crystal; symmetry; system; method; remark; atomic volume [A^3/atom]; measured
CaCo2Ga2; Fddd; -; DFT-PBEsol; -; 17; -
NbWB4; R-3m; 2 + 2 superlattice; DFT-PBEsol; -; 9; -
Ti2Zn3Rh3; R-3m; 2 + 2 superlattice; DFT-PBEsol; -; 14; -
CsKNbVN4; F-43m; 1 + 1 superlattice; DFT-PBEsol; -; 19; -
ordered Zr0.5Ti0.5Al3; I4mm; 1 + 1 superlattice; r²SCAN+rVV10; -; 16; -
AgAuAl2S4; P3m1; 3 + 3 superlattice; DFT-r2SCAN; -; 18; -
Ti3Te; Cmcm; -; r²SCAN+SOC; -; 18; -
BaPdRuGe2; I-4m2; -; PET-OMAD-S (machine-learned potential); -; 21; -
Li2Au2Ni; Pmmn; 2 + 2 superlattice; DFT-PBEsol; -; 14; -
MgCdSe2; C2/m; -; MACE-MPA-0 (machine-learned potential); -; 22; -
ordered Nb2Se1.5S1.5; Pm; 1 + 1 superlattice; DFT-PBEsol; -; 18; -
LaZrScSi; Amm2; 1 + 1 superlattice; PET-MAD-S 1.6 (machine-learned potential); -; 25; -
ZrMnCoSn; F-43m; -; r²SCAN+rVV10; doubtful: the cells may be in different spin or electronic states, so their differences needn't come from the stated change; 15; -
WRh2Ni; I4/mmm; -; DFT-PBEsol; -; 13; -
MoWPt4Co2; C2/m; 2 + 2 superlattice; EAM (force field); -; 14; -
TiMo; Pmmm; 1 + 1 superlattice; DFT-r2SCAN; -; 16; -
ordered Sn0.5Ge0.5Se2; P222_1; 4 + 4 superlattice; MACE-MPA-0+D3(BJ) (machine-learned potential); -; 28; -
ScCuSi; P6_3/mmc; -; DFT-r2SCAN; -; 16; -
delafossite CuInO2; R-3m; -; DFT-r2SCAN; -; 14; volume = 13.60 Å³/atom (diffraction)
CoNi4Ir7; Cmmm; -; DFT-r2SCAN; -; 13; -
Hf3Zr3Ru4Ir2; P4/mmm; 1 + 1 superlattice; DFT-r2SCAN; -; 17; -
tetragonal Mo2B; -; -; DFT-r2SCAN; -; 12; volume = 12.15 Å³/atom (diffraction)
ordered IrSn0.5Ge0.5; Pbcm; 2 + 2 superlattice; DFT-PBEsol; -; 17; -
MgCu2SnS4; P-42m; -; DFT (LDA); -; 20; -